First-principles data

[HSE06] CsRbK2Ca4Bi4 (space group I4mm): ρ = 4.160 g cm⁻³, ⟨dNN⟩ = 3.410 Å, cell length a = 7.715 Å, c = 17.34 Å, ⟨d⟩ from the Bi site to its 4 NNs = 3.238 Å
[PBEsol] AuGa2PSe2 (space group I-4m2, no. 119): theoretical energy gap = 0.00 eV
[vdW-DF2] TiWCo6 (space group Fm-3m): density of electronic states g(E) within roughly 0.2 eV on either side of the Fermi level = 1.032 states/eV per atom, G_VRH = 119.7 GPa, Hill Young's modulus EH = 302.2 GPa, c11 = 327.0 GPa, c12 = 154.1 GPa, c44 = 148.9 GPa
[HSE06] MgZn5Se2Te4 (space group P3m1, no. 156), -1.2% biaxial strain in the (0001) plane: volume per atom = 27.2 Å3/atom
[MACE-MPA-0+D3(BJ) (machine-learned potential)] Ag2TeBr6 (space group R-3, no. 148) (remark: without LO-TO splitting): highest phonon wavenumber at q = 0 (without LO–TO splitting) = 173 cm⁻¹
[r2SCAN] L12 TiCo3, +0.8% uniaxial strain along [111] (remark: doubtful): net spin moment = 0.70 μ_B/atom
[revTPSS] MgPtNiIn (space group F-43m, no. 216): density of electronic states g(E) within roughly 0.2 eV on either side of the Fermi level = 0.519 states/eV per atom, average Fermi velocity = 6.621 10⁵ m/s
[r2SCAN] BaZrN2 (space group P4/nmm), +3% uniaxial strain along [001], other dimensions held: theoretical energy gap = 1.52 eV [expt.: unstrained BaZrN2 (P4/nmm): band gap 1.97 eV (polycrystal, optical absorption edge)]